According to mTASK, C$_9$H$_7$N$_5$ in P-1 (4.5 GPa) has a calculated direct band gap of 4.313 eV.

At the PBEsol level, Bi1 Cs4 Cu2 P1 in Amm2 shows a calculated direct band gap of 1.009 eV.

According to HSE06, CaIn2SiO6 in Cc (at 8 GPa) has a calculated direct band gap of 4.013 eV.

According to r2SCAN+rVV10, Cu2CrSe4 in I-42m has a calculated direct band gap of 0.458 eV.

According to HSE06, Ba1 O6 Sr1 V1 Y1 in I-4 has a calculated direct band gap of 2.999 eV.

At the B1WC level, C$_{20}$H$_{18}$ in C2 (biaxially strained by +3.6% in the (001) plane, cell otherwise fixed) shows a calculated direct band gap of 4.292 eV.

At the HSE06 level, germanium disulphide in I-42d shows a calculated direct band gap of 3.881 eV.

At the HSE06+D3(BJ) level, CH$_8$N$_4$O$_4$S in P-1 (1.5 GPa) shows a calculated direct band gap of 7.059 eV and a hole effective mass (harmonic mean over directions) of 4.769 m_0.

According to r²SCAN, Bi1 H1 In1 Na1 in P6$_3$mc has a calculated direct band gap of 0.428 eV.

At the r2SCAN+rVV10 level, Br5 C2 Cl6 Se1 Ta1 in Cmc2$_1$ shows a calculated direct band gap of 2.101 eV.

According to HSE06, HfSiO4 in I41/amd (-1% biaxial strain in the (001) plane) has a calculated direct band gap of 7.775 eV, a strain energy of 3.180 meV/atom and a mean in-plane stress (negative in compression) of -4.505 GPa.

According to GW (G₀W₀@PBEsol), In5Ga3Se7S in P3m1 (+2.4% biaxial strain in the (0001) plane, other dimensions held) (remark: doubtful: a single step from semilocal orbitals may not be sound here) has a calculated direct band gap of 0.801 eV.

According to HSE06, InGaS3 in P61 (-2% biaxial strain in the (0001) plane) has a calculated direct band gap of 3.268 eV, a strain energy of 3.991 meV/atom and a mean in-plane stress (negative in compression) of -1.271 GPa. Measurements on unstrained InGaS3 (P61) find a band gap of 2.73 eV (imaging spectroscopic ellipsometry).

At the SCAN0 level, C$_{10}$H$_6$Al$_2$F$_4$N$_4$ in C2/m shows a calculated direct band gap of 5.813 eV.

At the r2SCANh level, Cs2CaMn2Te4 in C2/m shows a calculated direct band gap of 2.955 eV and a maximum local spin moment of 4.404 Bohr magnetons.

At the HSE06 level, Ba2GaAgO4 in P4/mmm shows a calculated direct band gap of 3.029 eV, a G$_{Hill}$ of 37.03 GPa, a Young's modulus E in the Hill approximation of 98.26 GPa, an elastic constant C$_{11}$ of 153.2 GPa, an elastic constant C$_{12}$ of 71.91 GPa and an elastic constant C$_{13}$ of 64.53 GPa.